DFT results

PBEsol gives a (10-10) slab of Cu2InAlO4 [P-3m1, trigonal] (slab thickness = 10.6 Å) an ionization energy of 5.0 eV. HSE06+D3(BJ)-ATM predicts that a (001) slab of baddeleyite TiO2 (slab thickness = 5.0 Å) has an ionization energy of 8.5 eV. As measured, TiO2 (P42/mnm) has an ionisation energy of 7.57 eV (single crystal, (001) face, UPS work function plus XPS valence-band edge). PBEsol gives the (100) surface of CoNbO4 [C2/m] (5.8 Å film) an ionization energy of 7.0 eV. PBE0@PBE predicts that a freestanding sheet of MoSeTe [P-3m1, trigonal] (3-layer slab) (remark: doubtful) has an ionization energy of 5.5 eV. WC predicts that a (110) slab of zinc blende SiGe (H-passivated thin film, t = 9.8 Å) has an ionization energy of 4.4 eV. LDA gives the (11-20) surface of Zn2SeTe [P3m1] (8.2 Å film) an ionization energy of 5.7 eV. PBEsol predicts that a (11-20) slab of CdHg2Te3 [P3m1, trigonal] (slab thickness = 6.9 Å) has an ionization energy of 5.0 eV. r2SCAN+D3(BJ) predicts that a freestanding sheet of Hf3SSe5 [R3, rhombohedral] (2-layer slab) has an ionization energy of 6.0 eV. AM05 gives a (100) slab of HfPtGe2 [Pmn2_1, orthorhombic] (slab thickness = 3.8 Å) an ionization energy of 4.0 eV. PBE+D3(BJ) gives a freestanding sheet of skippenite (Bi2Se2Te) (2-layer slab) an ionization energy of 5.5 eV. r2SCAN+rVV10 gives a freestanding sheet of orthorhombic PbO (1L) an ionization energy of 5.1 eV. PBEsol gives the (001) surface of B-Ta2O5 [C2/c] (5.4 Å film) an ionization energy of 7.5 eV. PBE gives a (11-20) slab of Ga2PSb (roughly 8 Å in thickness, outermost Sb sites occupied by As) an ionization energy of 5.2 eV. PBE predicts that the (010) surface of TaNbO5 [P21/m] (5.7 Å film) has an ionization energy of 6.2 eV. PW91 gives the (10-11) surface of hexagonal-diamond Ge [P63/mmc] (10.7 Å film, hydrogen-capped) an ionization energy of 4.5 eV. PBE gives a (100) slab of ZrGeO4 [I-4m2, tetragonal] (slab thickness = 3.8 Å) an ionization energy of 7.7 eV. PBE gives the (11-20) surface of Ga2AlP2As [P3m1] (5.9 Å film) an ionization energy of 5.4 eV. RPBE gives the (11-20) surface of TiSiC2 [P3m1] (6.5 Å film) an ionization energy of 4.1 eV. WC predicts that a (311) slab of Si (H-passivated thin film, t = 9.8 Å) has an ionization energy of 4.9 eV. LDA predicts that a freestanding sheet of α-SnSe (1L) has an ionization energy of 4.6 eV. In experiments on SnSe (orthorhombic (GeS-type, Pnma)), the ionisation energy is 4.92 eV ((100) face, XPS secondary cut-off). RPBE predicts that the (001) surface of LiAlO2 [P41212] (14.1 Å film) has an ionization energy of 6.2 eV. PW91 predicts that a (100) slab of tetragonal ZrO2 (slab thickness = 7.2 Å) has an ionization energy of 5.8 eV. r2SCAN+rVV10 gives a freestanding sheet of Ge3Bi3Sb2AsSe12 (remark: doubtful) an ionization energy of 4.9 eV. LDA predicts that a (100) slab of In2AlAs3 [I-4m2, tetragonal] (slab thickness = 10.5 Å) has an ionization energy of 5.1 eV. LDA+U gives the (100) surface of MgZnTe2 [Pmn21] (8.9 Å film) an ionization energy of 5.9 eV. r2SCAN gives a (010) slab of Sc3AlN4 [C2/m, monoclinic] (slab thickness = 4.6 Å) an ionization energy of 3.7 eV. r2SCAN gives a (110) slab of NaCl-type RbBr (slab thickness = 7.4 Å) an ionization energy of 5.6 eV. PBE+D3 predicts that a freestanding sheet of CdBrI [P3m1, trigonal] (1L) (remark: doubtful) has an ionization energy of 6.5 eV. PBE predicts that a (010) slab of beta-NaFeO2-type LiInSe2 (slab thickness = 4.3 Å) has an ionization energy of 6.1 eV. LDA gives a (11-20) slab of Hg3Zn2SeTe4 [R3m, rhombohedral] (slab thickness = 6.6 Å) an ionization energy of 5.3 eV. r2SCAN+D3(BJ) predicts that a freestanding sheet of MgZnI4 [P2/m, monoclinic] (2-layer slab) has an ionization energy of 6.5 eV. PBEsol predicts that a (110) slab of chalcopyrite CdGeAs2 [I-42d, tetragonal] (slab thickness = 16.8 Å) has an ionization energy of 4.9 eV.